ZrTa7C8 [I4/mmm, No. 139] / PBE (remark: doubtful: it includes the strain energy of another functional's geometry) / formation energy -0.69 eV per atom
WMo [I4_1/amd, No. 141] / PBEsol / density 14.98 g/cm³ / mean distance to the nearest neighbour 2.721 Å / lattice constant a 6.284 Å / lattice constant c 6.286 Å
NaInTe2 [I4/mcm, No. 140] / PBEsol / volume 29.9 Å³ per atom; vs measured: volume = 31.53 Å³/atom (diffraction)
TaAs2 [I4/mmm] / PBE / formation energy -0.23 eV per atom
cubic barium zirconium oxide, uniaxial strain ε = -2% along [111] / MACE-MPA-0 (machine-learned potential) / volume 15.3 Å³ per atom; vs measured: unstrained BaZrO3 (Pm-3m): volume = 14.73 Å³/atom (diffraction)
Sn2C3Si3 [P3m1, No. 156], at 2 GPa / r²SCAN / density of states within about 0.2 eV of the Fermi level 0.070 states/eV per atom
Ag2InScO4 [P-3m1], +2% biaxial strain in the (0001) plane / PBE / calculated smallest direct gap 1.587 eV
W4Mo3N7 [P-6m2, No. 187], +1.2% isotropic strain within the (11-20) plane / PBEsol / calculated band gap 0.00 eV
Ag9InSnBi [Amm2, No. 38], uniaxial strain ε = +1.5% along [100] / PBEsol / longest distance from Ag to its first shell of neighbours 3.091 Å / mean transverse strain -0.592 %
GaHg [P2_13, No. 198], uniaxial strain ε = +1% along [001] / PBE / density of states within about 0.2 eV of the Fermi level 0.446 states/eV per atom / uniaxial stress, positive in tension -0.097 GPa
zinc monoselenide [P6_3mc, No. 186], in the unit cell of ZnS / LDA / calculated band gap 1.96 eV; vs measured: unstrained ZnSe (wurtzite, P63mc): band gap = 2.8 eV (300 K, direct)
CdSiMoO6 [P312, No. 149] / PET-MAD-S 1.6 (machine-learned potential) / volume 11.2 Å³ per atom